DFT results

With GGA-PBEsol, we obtain for NiGaSn in F-43m a volume per atom of 17.1 Å³/atom.

With PET-MAD-S 1.6 (machine-learned potential), we obtain for MgGeF4 in Amm2 a volume per atom of 12.0 Å³/atom.

With MACE-MPA-0 (machine-learned potential), we obtain for AlCu3 in R-3m a volume per atom of 12.8 Å³/atom.

Calculations on ordered In0.75Al0.25P in I-42m (-1.6% (100) biaxial strain) with GGA-PBEsol yield a volume per atom of 23.6 Å³/atom.

With PET-MAD-S 1.6 (machine-learned potential), we obtain for Rb2O (dirubidium oxide) in P42/mnm a volume per atom of 30.0 Å³/atom. In experiments on Rb2O (Fm-3m), the volume is 25.52 Å³/atom (diffraction).

Calculations on ordered GaP0.25As0.75 in P-4m2 with r²SCAN yield a volume per atom of 22.1 Å³/atom.

With PET-OMat-S (machine-learned potential), we obtain for wurtzite gallium antimonide in P63mc a volume per atom of 30.0 Å³/atom.

With SevenNet-0 (machine-learned potential), we obtain for AlVTa in Imma (remark: doubtful: it relaxed to a cell whose proportions differ from the given one's by over 8%) a volume per atom of 15.6 Å³/atom.

Calculations on ZnLiPdCa in R3m with GGA-PBEsol yield a volume per atom of 19.8 Å³/atom.

Calculations on B4PAsSb2 in Pmm2 with r²SCAN yield a volume per atom of 15.3 Å³/atom.

With HSE12s, we obtain for V2MoIr in P4/mmm a volume per atom of 13.7 Å³/atom.

Calculations on ordered Mg0.5Zn0.5Hf2 in P4/mmm with r²SCAN yield a volume per atom of 21.0 Å³/atom.

With r2SCAN+rVV10, we obtain for ordered In0.5Ga0.5Te in P4/mmm (pressurized to 3 GPa) a volume per atom of 26.1 Å³/atom.

Calculations on ScCaSe2 in P4/mmm with r²SCAN yield a volume per atom of 22.9 Å³/atom.

With r²SCAN, we obtain for KN3 (potassium azide) in R-3m a volume per atom of 20.4 Å³/atom. In experiments on KN3 (I4/mcm), the volume is 16.62 Å³/atom (diffraction).

With PET-MAD-S 1.6 (machine-learned potential), we obtain for Sn3Si4Ge7 in R3m a volume per atom of 24.5 Å³/atom.

Calculations on AlGa3AsSb3 in Pmm2 (+2.4% (100) biaxial strain) with DFT-LDA yield a volume per atom of 27.3 Å³/atom.

Calculations on ordered Mg0.75Zn0.25Se in R-3m (pressurized to 2.5 GPa) with PET-OMat-S (machine-learned potential) yield a volume per atom of 19.8 Å³/atom.

Calculations on zincblende indium(III) nitride (-1.6% (001) biaxial strain) with HSE yield a volume per atom of 15.3 Å³/atom. Experiment gives unstrained InN (P63mc) a volume of 15.39 Å³/atom (diffraction).

With PET-OMat-S (machine-learned potential), we obtain for InCr2 in I4/mmm a volume per atom of 14.8 Å³/atom.

Calculations on NbTi3C2N2 in Cmmm with MACE-MPA-0 (machine-learned potential) yield a volume per atom of 10.1 Å³/atom.

Calculations on MnCu2SiSe4 in I-42m (+0.8% (001) biaxial strain) with r2SCAN+rVV10 yield a volume per atom of 21.5 Å³/atom.

Calculations on Sr2H3Br in P-3m1 with PET-OMat-S (machine-learned potential) yield a volume per atom of 18.4 Å³/atom.

With DFT-LDA, we obtain for Bi3AsTe6 in R3m a volume per atom of 31.5 Å³/atom.